## HgAg₂SiSe₃Te in Cm
r2SCAN results
E_form: -0.27 eV atom⁻¹

## Ta₂SrBa₃O₉ in P-3m1
HSE06 results
remark: doubtful: it includes the strain energy of another functional's geometry
E_form: -3.12 eV atom⁻¹

## In₂Au₄La in I4/mmm
vdW-DF2 results
E_form: -0.49 eV atom⁻¹

## Ru₄Sr₂SiGe₃ in Amm2
PBEsol results
remark: doubtful: it relaxed to a cell whose proportions differ from the given one's by over 8%
E_form: -0.54 eV atom⁻¹

## Cd2MgS3 in P63mc
LDA results
E_form: -0.93 eV atom⁻¹

## PdPt₂NiV₂ in Pmm2
PBEsol results
E_form: -0.45 eV atom⁻¹

## Pb₃ZrHf₂ in Cmmm
HSE06 results
E_form: -0.10 eV atom⁻¹

## TaAgTe₃ in Cmcm
BEEF-vdW results
remark: doubtful: it includes the strain energy of another functional's geometry
E_form: -0.17 eV atom⁻¹

## Au₂Pd₃La in P6/mmm
MS-B86bl results
E_form: -0.65 eV atom⁻¹

## LaAlPAs in Cm
HSE06 results
E_form: -0.97 eV atom⁻¹

## Na₃K₃O₂S in Cm
LDA results
E_form: -1.26 eV atom⁻¹

## MgCd3Zr4Zn4 in I4mm
PBEsol results
E_form: -0.13 eV atom⁻¹

## TiTaCN in Imm2
HSE06 results
remark: doubtful: it includes the strain energy of another functional's geometry
E_form: -0.75 eV atom⁻¹

## YZrPt in P4/nmm
AM05 results
E_form: -0.77 eV atom⁻¹

## In₅Cd in P4/mmm
MS2 results
remark: doubtful: it includes the strain energy of another functional's geometry
E_form: 0.02 eV atom⁻¹

## MoRu2Si in P4/mmm
rSCAN results
remark: doubtful: it includes the strain energy of another functional's geometry
E_form: -0.36 eV atom⁻¹

## Cd3Hg3Se2S4 in Cm
LDA results
remark: doubtful: it includes the strain energy of another functional's geometry
E_form: -0.40 eV atom⁻¹

## Al₄Ag₃Zn₅ in Cm
SOGGA results
E_form: -0.02 eV atom⁻¹

## Ruddlesden-Popper Sr2TiO4 in I4/mmm
r2SCAN+D3(BJ)-ATM results
E_form: -3.40 eV atom⁻¹
measured: formation enthalpy -2288 kJ/mol (298 K, Kubaschewski's thermochemical tables)

## MoPtTe₄ in P-6m2
rMS-RPBEl results
remark: doubtful: it includes the strain energy of another functional's geometry
E_form: -0.16 eV atom⁻¹

## Ni₂ZrMg in Fm-3m
HSE06 results
E_form: -0.31 eV atom⁻¹

## ZrInTe in P4/nmm
MACE-MPA-0 (machine-learned potential) results
remark: doubtful: it relaxed to a cell whose proportions differ from the given one's by over 8%
E_form: -0.32 eV atom⁻¹

## IrSr₂ in Fm-3m
r2SCAN results
E_form: -0.11 eV atom⁻¹

## CsNa2LaI6 in R3
r2SCAN results
E_form: -1.78 eV atom⁻¹

## CdRb₂F₂Cl₂ in I4/mmm
WC results
E_form: -2.26 eV atom⁻¹

## GaAgSc₂ in Fm-3m
LDA results
remark: doubtful: it includes the strain energy of another functional's geometry
E_form: -0.51 eV atom⁻¹

## ZrNb2N in P4/nmm
LDA results
E_form: -1.16 eV atom⁻¹

## Ti2Cu3Ag in P-6m2
PET-OMAD-S (machine-learned potential) results
E_form: -0.05 eV atom⁻¹

## RuLa₂Ba in R3m
HSE06 results
E_form: -0.19 eV atom⁻¹

## PdOsAs in F-43m
optB88-vdW results
E_form: 0.32 eV atom⁻¹

## Th3P4-type Ti3N4 in I-43d
PET-OMat-S (machine-learned potential) results
E_form: -1.30 eV atom⁻¹

## SrMg2BiSb in Cmcm
r2SCAN+rVV10 results
remark: doubtful: it includes the strain energy of another functional's geometry
E_form: -0.73 eV atom⁻¹